DFT results

rock-salt GeSe (space group Fm-3m) / DFT (LDA) (remark: doubtful: it includes the strain energy of another functional's geometry) / E$_{f}$: -0.2 eV per atom; vs expt.: GeSe (Pnma): formation enthalpy -50.3 kJ/mol (298.15 K, fluorine combustion calorimetry)
cubic CsRbCd$_{2}$F$_{6}$ (space group Fm-3m), -1% [111] uniaxial strain / DFT (PBE) / E$_{strained}$ − E$_{unstrained}$: 0.377 meV/atom / applied uniaxial stress (σ > 0 for tension): -0.513 GPa
CoNiCu (space group Imm2) / DFT (PBE) (remark: doubtful: it includes the strain energy of another functional's geometry) / E$_{f}$: 0.1 eV per atom
As$_{2}$Se$_{3}$, two-dimensional (2D) nanosheet, uniaxial strain ε$_{xx}$ = -1.6%, x ∥ shortest lattice vector / DFT (PBEsol) / calculated direct band gap: 1.581 eV
zinc-blende CuBr, +3% equibiaxial strain in (001) / GFN1-xTB (tight binding) (remark: without LO-TO splitting) / maximum zone-center phonon frequency (no LO-TO splitting): 166 cm^-1; vs expt.: unstrained CuBr (F-43m): highest zone-centre phonon 138 cm⁻¹ (single crystal, 80 K, Raman)
tetragonal Sr$_{2}$ScNbO$_{6}$ (space group P4/mmm) / DFT (PBEsol) / atomic volume: 13 A^3/atom
Al2GaInO6 (space group #8), -0.75% biaxial strain in the (010) plane / DFT (PBEsol) / maximum first-shell bond length around aluminum: 2.038 angstrom / out-of-plane strain ε$_{⊥}$ for the (010) orientation: 0.472 %
tetragonal LaNi$_{2}$Sn$_{2}$ (space group I4/mmm), under an applied pressure of 2 GPa / DFT (PBEsol) / electronic density of states near the Fermi level (within about 0.2 eV): 0.786 states/eV per atom
monoclinic Ti$_{5}$SnN$_{6}$ (space group C2/m) / DFT (PBE) / bulk modulus: 231 GPa
tetragonal CdZnSe$_{2}$ (space group P-4m2) / DFT (PBEsol) / E$_{f}$: -0.6 eV per atom
orthorhombic RuWO$_{5}$ (space group Amm2) / SevenNet-l3i5 (machine-learned potential) / wavenumber of the lowest-lying optical phonon at the Brillouin zone centre (negative if imaginary): 81.62 cm^-1
monoclinic HfMoO$_{5}$ (space group Pm) / HSE06@PBE / calculated direct band gap: 2.446 eV
orthorhombic VO$_{2}$ (space group Pmc2$_{1}$), +3% equibiaxial strain in (001) / DFT (PBE) (remark: not the ground state) / magnetization M: 0.0 Bohr magnetons per atom
hexagonal Ca$_{3}$S$_{2}$Se (space group P-6m2) / PET-MAD-S 1.6 (machine-learned potential) / atomic volume: 24 A^3/atom
B1 TiC / WC / electronic density of states near the Fermi level (within about 0.2 eV): 0.150 states/eV per atom / mean Fermi speed: 5.614 10⁵ m/s / arithmetic mean of the Voigt and Reuss shear moduli: 191.4 GPa / E$_{Hill}$: 463.8 GPa / stiffness matrix element C11: 553.3 GPa / stiffness matrix element C12: 124.8 GPa; vs expt.: shear modulus 186 GPa (face centered cubic), Young's modulus 448 GPa (bulk value), C11 513 GPa (single crystal, 298 K), C12 113 GPa
Hf2TiNiSi8 (space group Pm) / DFT (PBE) (remark: doubtful: it includes the strain energy of another functional's geometry) / E$_{f}$: -0.4 eV per atom
triclinic Be$_{4}$I$_{5}$Br$_{3}$ (space group P1) / r2SCAN+rVV10 / hole eff. mass (directional harmonic avg.): 2.889 m_0
Al5InAs3P3 (space group P1), +3.6% uniaxial strain along [100] / GFN1-xTB (tight binding) / E$_{strained}$ − E$_{unstrained}$: 6.988 meV/atom / applied uniaxial stress (σ > 0 for tension): 2.848 GPa
T2-Mo$_{5}$B$_{2}$Si, -2.4% equibiaxial strain in (001) / DFT (r2SCAN) / out-of-plane strain ε$_{⊥}$ for the (001) orientation: 2.364 %
tetragonal Cu$_{2}$InGaSe$_{4}$ (space group I-4) / hybrid DFT (HSE06) / calculated direct band gap: 1.076 eV
trigonal ReTe$_{2}$ (space group P-3m1) / DFT (PBE) / magnetization M: 0.4 Bohr magnetons per atom
monoclinic Sc$_{5}$GaN$_{6}$ (space group C2/m), +1.5% shear, axes [001] and [010] / DFT (PBE) / E$_{strained}$ − E$_{unstrained}$: 0.858 meV/atom / τ$_{shear}$: 1.615 GPa
monoclinic Pb$_{2}$Sn$_{4}$S$_{3}$Se$_{3}$ (space group P2/m), +0.8% equibiaxial strain in (001) / MACE-MPA-0 (machine-learned potential) / E$_{strained}$ − E$_{unstrained}$: 0.576 meV/atom / avg. in-plane stress (+ = tension): 0.421 GPa
orthorhombic Mg$_{2}$H$_{2}$GeO$_{5}$ (space group Imm2) / DFT (PBEsol) / hole eff. mass (directional harmonic avg.): 5.834 m_0
monoclinic InScO$_{3}$ (space group C2/m) / MACE-MPA-0 (machine-learned potential) / atomic volume: 13 A^3/atom
HfZrSe$_{4}$, two-dimensional (2D) nanosheet, uniaxial strain ε$_{xx}$ = +3%, x ∥ shortest lattice vector / DFT (PBEsol) / electron band mass: 0.28 m_0
TlCl (space group Pm-3m) / DFT (LDA) / arithmetic mean of the Voigt and Reuss shear moduli: 14.18 GPa / E$_{Hill}$: 37.76 GPa / energy relative to the rock-salt phase: -24.64 meV/atom / ν (Hill average): 0.331 / longitudinal sound speed in the polycrystalline material: 2.687 km s⁻¹; vs expt.: shear modulus 9.3 GPa, Young's modulus 24 GPa, Poisson's ratio 0.324 (CsCl type, 298 K, Hill average from single-crystal constants, ultrasonic pulse), longitudinal speed of sound 2.271 km/s (CsCl type, 298 K, Hill average from single-crystal constants, ultrasonic pulse)
CaBAs (space group C2/m), -3.6% biaxial strain in the (001) plane / DFT (r2SCAN) / atomic volume: 21 A^3/atom
monoclinic HfVSe$_{4}$ (space group P2/m) / PBE+D3(BJ) / minimum distance from Hf to its nearest neighbors: 2.632 angstrom / maximum first-shell bond length around hafnium: 2.634 angstrom
antifluorite Li$_{2}$Te (space group Fm-3m), under an applied pressure of 2 GPa / DFT (r2SCAN) / atomic volume: 22 A^3/atom; vs expt.: Li2Te (Fm-3m) at ambient pressure: volume 22.93 Å³/atom (diffraction)
GaAl2P2As (space group P3m1) / MS2 / atomic volume: 21 A^3/atom
monoclinic Ru$_{2}$PtNi (space group P2/m) / MACE-MPA-0 (machine-learned potential) / arithmetic mean of the Voigt and Reuss shear moduli: 132.5 GPa / E$_{Hill}$: 341.2 GPa / ν (Hill average): 0.287 / longitudinal sound speed in the polycrystalline material: 5.675 km s⁻¹ / transverse sound velocity v$_{t}$ of the polycrystalline aggregate: 3.099 km s⁻¹ / θ$_{D}$ from the mean sound velocity: 429.9 K